1. tetragonal In2GaAsSb2 (space group P-4m2, No. 115), P = 4 GPa: r2SCAN lattice constant a 4.332 Å, lattice constant c 18.41 Å, density 5.940 g/cm³, mean distance to the nearest neighbour 2.621 Å, shortest distance from Ga to its first shell of neighbours 2.609 Å, longest distance from Ga to its first shell of neighbours 2.616 Å
2. monoclinic ZrTiTe4 (space group P2/m, No. 10), -2% uniaxial deformation along [001]: r2SCAN+D3(BJ) lattice constant a 6.634 Å, lattice constant b 3.904 Å, lattice constant c 6.603 Å, density 6.308 g/cm³, mean distance to the nearest neighbour 2.798 Å, shortest distance from Zr to its first shell of neighbours 2.853 Å; vs measured: ZrTiTe4 (P2/m): c = 6.55 Å (X-ray diffraction, on the paper's own axes)
3. tetragonal TaVPd2 (space group P4mm, No. 99): r2SCAN lattice constant a 3.194 Å, lattice constant c 5.988 Å, density 12.09 g/cm³, mean distance to the nearest neighbour 2.634 Å
4. rhombohedral In4Se3S (space group R3m, No. 160), -1% uniaxial deformation along [11-20]: r2SCAN+D3(BJ) lattice constant a 3.984 Å, lattice constant c 50.27 Å, density 5.285 g/cm³, mean distance to the nearest neighbour 2.608 Å, shortest distance from Se to its first shell of neighbours 2.629 Å, longest distance from Se to its first shell of neighbours 2.635 Å
5. monoclinic barium bismuth oxide (space group C2/m, No. 12), -2% (001) biaxial strain: r2SCAN lattice constant a 10.43 Å, lattice constant b 6.028 Å, lattice constant c 6.244 Å, density 8.071 g/cm³, mean distance to the nearest neighbour 2.251 Å, shortest distance from O to its first shell of neighbours 2.112 Å; vs measured: BaBiO3 (perovskite, C2/m): a = 4.354 Å (pseudo-cubic cell parameter of monoclinic crystal, powder x-ray diffraction, on the paper's own axes); unstrained BaBiO3 (orthorhombic): density 7.88 g/cm³
6. γ''-NbNi3 (space group I4/mmm, No. 139), -0.5% uniaxial deformation along [110]: r2SCAN lattice constant a 3.599 Å, lattice constant c 7.431 Å, density 9.282 g/cm³, mean distance to the nearest neighbour 2.537 Å, shortest distance from Ni to its first shell of neighbours 2.537 Å, longest distance from Ni to its first shell of neighbours 2.586 Å; vs measured: unstrained NbNi3 (D022, I4/mmm): a = 3.62, c = 7.41 Å
7. orthorhombic Cd2STe (space group Pmn2_1, No. 31), P = 2 GPa: HSE06 lattice constant a 4.342 Å, lattice constant b 8.733 Å, lattice constant c 6.089 Å, density 5.530 g/cm³, mean distance to the nearest neighbour 2.590 Å, shortest distance from Cd to its first shell of neighbours 2.519 Å
8. orthorhombic disodium tetrachloromercurate (Na2HgCl4) (space group Cmmm, No. 65): r2SCAN lattice constant a 7.952 Å, lattice constant b 11.25 Å, lattice constant c 3.957 Å, density 3.644 g/cm³, mean distance to the nearest neighbour 2.723 Å
9. InAl2As3 (space group Imm2): r2SCAN lattice constant a 4.107 Å, lattice constant b 12.32 Å, lattice constant c 5.819 Å, density 4.438 g/cm³, mean distance to the nearest neighbour 2.480 Å, shortest distance from As to its first shell of neighbours 2.450 Å
10. cubic YTiF6 (space group Fm-3m, No. 225): r2SCAN lattice constant a 8.278 Å, density 2.936 g/cm³, mean distance to the nearest neighbour 1.991 Å
11. orthorhombic ZrRhNiCu (space group Pmmm, No. 47), +4.5% uniaxial deformation along [001]: r2SCAN lattice constant a 3.557 Å, lattice constant b 3.858 Å, lattice constant c 4.165 Å, density 9.193 g/cm³, mean distance to the nearest neighbour 2.624 Å, shortest distance from Rh to its first shell of neighbours 2.624 Å
12. tetragonal AgGaGeSe4 (space group I-4, No. 82): r2SCAN lattice constant a 5.833 Å, lattice constant c 10.49 Å, density 5.267 g/cm³, mean distance to the nearest neighbour 2.426 Å, shortest distance from Ag to its first shell of neighbours 2.650 Å, longest distance from Ag to its first shell of neighbours 2.650 Å; vs measured: AgGaGeSe4 (tetragonal, I-42d): density 5.389 g/cm³ (calculated from X-ray cell)